F8TaTl [#38] by DSH => calculated band gap 5.8 eV
Ag2CuSn2 [#107] by r2SCAN+rVV10 => N(E) within ~0.2 eV of EF 0.313 states/eV per atom
InGaPAs [Pmn21] by GGA-PBEsol => softest optical mode frequency at q = 0 (negative if unstable) 60.15 1/cm
Cl4KOOs [#12] by r2SCAN+D3(BJ) (remark: doubtful: the k-mesh, or the interpolation on it, may be too coarse) => maximum site-projected spin moment 0.665 Bohr magnetons
Ga3AlBSb5 [R3m] by GGA-PBEsol (remark: without LO-TO splitting) => highest optical phonon frequency at Γ 536 1/cm
Zr2Ti2MoC4 [Cm], -4.5% biaxial strain in the (001) plane by PET-MAD-S 1.6 (machine-learned potential) => volume 12 Å3/atom
CSe [#62] by HSE06+D3 => lattice parameter a 8.404 angstrom, length of lattice vector b 7.029 angstrom, c lattice constant 4.473 angstrom, mass density 2.287 g/cc, mean nearest-neighbour (NN) spacing 1.659 angstrom, minimum first-shell coordination distance d_min of Se 1.659 angstrom
Ni3Pu [#166] by GGA-PBEsol (remark: doubtful) => N(E) within ~0.4 eV of EF 2.133 states/eV per atom
BaMnSb2 [P4/nmm], on the lattice of SrMnSb2 by r²SCAN => maximum site-projected spin moment 4.200 Bohr magnetons; vs measured: BaMnSb2 (I4/mmm): ordered moment 3.95 μB (for Mn, at 4 K, by neutron diffraction, on a single crystal)
O7SrTi3 [#11] by MACE-MPA-0 (machine-learned potential) => volume 13 Å3/atom
TaTiW4 [#12], +1.6% uniaxial strain along [010], other dimensions held by GGA-PBEsol => N(E) within ~0.2 eV of EF 0.693 states/eV per atom, strain-induced change in total energy 5.028 meV atom⁻¹, uniaxial stress σ (positive in tension) 6.437 GPa
Hf2TeOH2Br2 [Pm] by LDA => calculated minimum direct band gap 1.262 eV
InPd7 [#139], -3% uniaxial strain along [001] by r²SCAN => lattice parameter a 4.006 angstrom, c lattice constant 15.40 angstrom, mass density 11.55 g/cc, mean nearest-neighbour (NN) spacing 2.766 angstrom, minimum first-shell coordination distance d_min of In 2.791 angstrom, longest In–X distance (X = first-shell neighbor) 2.833 angstrom
Li2NbTe4V [#187] by GGA-PBEsol => softest optical mode frequency at q = 0 (negative if unstable) 36.48 1/cm
AlSiTa [#151] by GGA-PBEsol => E_f -0.4 eV atom⁻¹
Al2Fe3Ti [#123], -3.6% biaxial strain in the (001) plane by GGA-PBEsol => lattice parameter a 2.778 angstrom, c lattice constant 8.847 angstrom, mass density 6.553 g/cc, mean nearest-neighbour (NN) spacing 2.451 angstrom, minimum first-shell coordination distance d_min of Ti 2.455 angstrom, longest Ti–X distance (X = first-shell neighbor) 2.455 angstrom
Ga2Mg3N8P2Zn [#1] by r2SCANh => calculated band gap 3.8 eV
SSe7Sn3Zr [#156] by r2SCAN+D3(BJ) => volume 26 Å3/atom
Ag2Cu4In2Pd [#12] by r²SCAN => volume 15 Å3/atom
SeSiW [#129] by r²SCAN => N(E) within ~0.2 eV of EF 0.367 states/eV per atom
O4SnSr2 [#138] by MS2 => hole eff. mass (directional harmonic avg.) 1.881 m0
C14H14Cl2CdN2O [#2] by r2SCAN+D3(BJ) => volume 11 Å3/atom; vs measured: volume 11.64 Å³/atom (293 K, diffraction)
Au2CuIn [#225] by PET-OMAD-S (machine-learned potential) => volume 17 Å3/atom
Bi2P2TaTi3 [#156] by r²SCAN => volume 19 Å3/atom